Within DFT-r2SCAN, B2Mn in No. 191 (remark: not the ground state; doubtful) is found to have a volume of 8.0 Å3/atom. In the lab, B2Mn (P6/mmm) shows a volume of 7.93 Å³/atom (diffraction). AuTeI in P21/c (+3% biaxial strain in the (010) plane) was studied in PBE0@PBE, where its theoretical lowest direct band-gap energy E_dir equals 2.108 eV. As measured, unstrained AuTeI (P21/c) has an optical gap of 0.9 eV (approximate value, spectral reflectance). Within DFT-PBEsol, MnSe in No. 194 is found to have a volume of 17.7 Å3/atom. When MnSe (P63mc) is measured, the volume is 24.70 Å³/atom (diffraction). NbP in No. 187 was studied in LDA+SOC, where its electronic density of states near the Fermi level (within about 0.2 eV) equals 0.264 states/eV per atom and its average Fermi velocity equals 3.033 10⁵ m/s. Within DFT (LDA), ordered Cd0.25Zn0.75O in No. 8 is found to have a theoretical E_gap of 0.23 eV. When Cd0.25Zn0.75O (alloy, P63mc) is measured, the band gap is 2.46 eV (film, near-band-edge luminescence). MoTi in No. 221 was studied in DFT-r2SCAN, where its bulk modulus K equals 181 GPa. Within DFT-PBE, CdZn2Te3 in Imm2 is found to have an enthalpy of formation of -0.46 eV/atom. Within SevenNet-0 (machine-learned potential), AgAl2Ti in No. 123 (4.5 GPa) (remark: without LO-TO splitting) is found to have a highest Γ-point phonon frequency of 307 cm⁻¹.